Simulation summary

| Formula | Symmetry | System | experimental value | Method | Remark | Result |
|---|---|---|---|---|---|---|
| trigonal ordered Cd0.5Zn0.5Se | P3m1 | - | - | PBE+D3(BJ) | - | E_f -0.59 eV atom⁻¹ |
| tetragonal CaF2 | P4/mmm | - | CaF2 (Fm-3m): smallest direct gap 12.1 eV (far-UV reflectance) | HSEsol | - | calculated Eg (direct) 7.999 eV |
| tetragonal HfO6Ti2 | I4/mmm | - | - | LDA | - | calculated Eg (direct) 1.198 eV |
| monoclinic C4PbSi3 | Cm | - | - | GFN1-xTB (tight binding) | - | arithmetic mean of the Voigt and Reuss shear moduli 106.0 GPa; VRH-averaged elastic modulus E 264.6 GPa; Poisson's ratio (Hill) 0.248; polycrystalline longitudinal elastic wave velocity vl 7.506 km/s; aggregate shear-wave velocity VS 4.343 km/s |
| orthorhombic O6Si2Sn | C222 | - | - | rigid-ion Morse (force field) | - | atomic volume 16.8 A^3/atom |
| tetragonal Ag2LiTl | I4/mmm | using the LiPd2Tl cell parameters | - | r2SCAN | - | density of states within about 0.2 eV of the Fermi energy 0.257 states/eV per atom; mean carrier speed at the Fermi energy 12.91 10⁵ m/s |
| trigonal Al2NP | P3m1 | - | - | PET-OMat-S (machine-learned potential) | - | E_f -0.71 eV atom⁻¹ |
| monoclinic Al4BInN6 | Cm | pressurized to 3 GPa | - | HSE06@PBE | - | calculated E_gap 3.56 eV |
| dyscrasite (Ag3Sb) | Pmm2 | - | - | r2SCAN+rVV10 | - | density of states within about 0.2 eV of the Fermi energy 0.268 states/eV per atom; mean carrier speed at the Fermi energy 9.663 10⁵ m/s |
| Ge-IV | - | - | density 5846 kg/m³, or 5.846 g/cm³ (δ, cubic, metastable, decompressed from high pressure), a = 6.932 Å (BC8, 298 K, metastable, recovered from high pressure, powder X-ray diffraction) | PBEsol | - | crystallographic density Dx 5.776 g cm⁻³; mean nearest-neighbour distance 2.454 angstrom; unit-cell edge length a 6.939 angstrom; shortest Ge nearest-neighbor distance 2.454 angstrom |
| trigonal MoS8SnW2 | P3m1 | -2% uniaxial strain parallel to [11-20] | - | GFN1-xTB (tight binding) | doubtful: it relaxed to a cell whose proportions differ from the given one's by over 8% | atomic volume 16.8 A^3/atom |
| trigonal ordered Ga0.25Al0.75N | P3m1 | (0001) in-plane biaxial strain of +3%, no out-of-plane cell relaxation | - | PBEsol | without LO-TO splitting | maximum zone-center phonon frequency (no LO-TO splitting) 764 cm⁻¹ |